Simulation summary

* FeCo7 [Fm-3m]: r²SCAN lowest energy change on exchanging the positions of two dissimilar atoms 0.05 eV
* Cu2GeTe3(031) surface [Imm2]: r²SCAN specific surface energy 0.4 J/m2
* TaWB [Fmmm]: r²SCAN magnetic moment per atom 0.0 μB per atom
* Cr4Sn3(CPO4)(PO4)7 [Cm]: r²SCAN+U (remark: the magnetic order is undecided) highest magnetic moment on any atom 3.07 μB, magnetization 0.29 T, min(E_non-FM) − EFM 0.0 meV per magnetic atom
* Ca6SnO8 [Fm-3m]: r²SCAN, at 300 K with vibrations vibrationally corrected r²SCAN volume at room temperature 14.58 Å³ per atom
* beta-GaS: the RPA on parting layers (on PBEsol's orbitals, with r²SCAN+rVV10's spacing and relaxation) exfoliation energy in the random phase approximation 13.5 meV/Å^2
* wurtzite GaN [P6_3mc]: HSE06+D3 V/N 11 Å³ per atom [experiment: volume = 11.52 Å³/atom (diffraction)]
* SrB4Se7 [Pmn2_1]: r²SCAN bulk modulus K 55 GPa
* Ga24HfGe5O48(101) surface [P2/m]: r²SCAN ionization potential 8.1 eV
* IrB3 [P63/mmc]: r²SCAN G 128 GPa, E-modulus 337 GPa
* LaGaTe2 [Cmcm]: r²SCAN+rVV10 magnetic moment per atom 0.0 μB per atom
* BaFe2O(PO4)2 [Pnma]: r²SCAN+U ΔEf -2.4 eV atom⁻¹